Cu2SnSSe2 (Cmc21) by r²SCAN → volume 22 Å³ per atom
hexagonal Zn2Mo2C (P63/mmc, no. 194) by r²SCAN → volume 14 Å³ per atom
tetragonal Zn2PtBaSi (I4mm, no. 107) by r2SCAN+SOC → density of states within about 0.2 eV of the Fermi level 0.374 states/eV per atom
monoclinic SnCaC4N4S4 (C2, no. 5) by PET-OMAD-S (machine-learned potential) → energy of formation -0.1 eV per atom
tetragonal Au3Ni (P4/mmm, no. 123), -4.5% biaxial strain in the (001) plane by r2SCAN+rVV10 → density of states within about 0.2 eV of the Fermi level 0.580 states/eV per atom, mean Fermi velocity 5.479 10⁵ m/s, energy relative to the unstrained cell 14.68 meV/atom, mean in-plane stress, positive in tension -3.916 GPa
tetragonal PdNiRh4La2B2 (I4/mmm, no. 139), +3% uniaxial strain along [001], other dimensions held by r2SCAN+rVV10+SOC → computed band gap 0.0 eV
BaCa4Te5 (C2/m) by GGA-PBEsol → lattice constant a 15.07 Å, lattice constant b 4.540 Å, lattice constant c 11.15 Å, density 4.679 g/cm³, mean distance to the nearest neighbour 3.154 Å, β of the conventional cell 119.5 °
Zr2As (I4/mmm), at 4 GPa by r²SCAN → lowest optical phonon at the zone centre (negative if imaginary) 97.80 cm⁻¹
monoclinic TiMo2Te6 (C2/m, no. 12), on the lattice of Zr2TiTe6 by r2SCAN+rVV10 (remark: without LO-TO splitting) → top optical phonon 263 cm⁻¹
tetragonal HgLiAgSiS4 (I-4, no. 82) by SevenNet-l3i5 (machine-learned potential) → shear modulus (Hill average) 15.63 GPa, Young's modulus (Hill average) 41.88 GPa, elastic constant C11 60.79 GPa, elastic constant C12 40.73 GPa, elastic constant C13 34.29 GPa, elastic constant C33 54.78 GPa
1T-NiTe2 (P-3m1) by HSE12s → computed band gap 0.0 eV [lab value: band gap 0 eV (a metal, no gap)]
rhombohedral ordered Sn0.25Ge0.75S0.5Se0.5 (R3m, no. 160), -1% biaxial strain in the (0001) plane by SG4 → volume 21 Å³ per atom